First-principles data

According to GGA-PBE, α-strontium(0 0 1) surface (18.0 Å thin film) has a specific surface energy of 0.3 J/m2.

At the DFT-LDA level, tantalum(V) oxide(0 1 0) surface [Pmmn] (19.7 Å thin film) shows an E_vac − E_VBM of 5.8 eV.

According to SevenNet-l3i5 (machine-learned potential), Pt2Mo(0 0 1) surface [Immm] (16.7 Å thin film) has a specific surface energy of 2.0 J/m2.

At the DFT-LDA level, AgYTe2(1 0 0) surface [P-421m] (6.9 Å thin film) (remark: doubtful: it includes the strain energy of another functional's geometry) shows a specific surface energy of 0.6 J/m2.

At the PET-MAD-S 1.6 (machine-learned potential) level, B4N3P [P3m1] shows a Hill shear modulus of 242.5 GPa, a Young's modulus (Voigt–Reuss–Hill average) of 564.5 GPa, an elastic stiffness coefficient c11 of 540.7 GPa, an elastic stiffness coefficient c12 of 118.1 GPa, an elastic stiffness coefficient c13 of 94.69 GPa and an elastic stiffness coefficient c33 of 869.7 GPa.

At the DFT-LDA level, L21 Co2MnSi shows a total magnetic moment per atom of 1.2 μ_B/atom. When it is measured, the saturation moment per atom is 1.242 μB (L2_1 Heusler, 5 K, SQUID magnetometry).

At the PET-MAD-S 1.6 (machine-learned potential) level, α-disodium disulfide shows a formation enthalpy of -1.0 eV atom⁻¹. Measurements on it find a formation enthalpy of -201.3 kJ/mol (298 K).

According to GGA-PBE, Pd substituting for Au in AuCo2Sn [P-6m2] (25% Pd) has a near-Fermi-level density of states (DOS, window half-width ≈ 0.4 eV) of 1.088 states/eV per atom, a spin polarization around the Fermi energy of -58.05 %, a total magnetic moment per cell of 9.792 μ_B and a largest local magnetic moment (spin contribution) of 1.230 μ_B.

According to r2SCAN+D3(BJ)-ATM, Zr substituting for Sc in ScTaO4 [Pnc2] (1 in 4) has a calculated largest energy gap near the Fermi level of 3.857 eV and a calculated occupied-unoccupied gap of 0.000 eV.

At the PBE+rVV10L level, substitutional bismuth on the selenium site (Bi(Se)) in β-indium(II) selenide [P63/mmc] (substituted fraction x = 1/16) shows a calculated occupied-unoccupied gap of 0.000 eV.

At the PBE+D3(BJ) level, a sheet of MoSSe [P-3m1] (number of layers: 3) shows a cleavage energy Ecl of 0.6 J/m2.

At the LAK level, zinc-blende titanium monocarbide(1 1 0) surface [F-43m] (8.3 Å thin film) shows an electron affinity of 3.3 eV.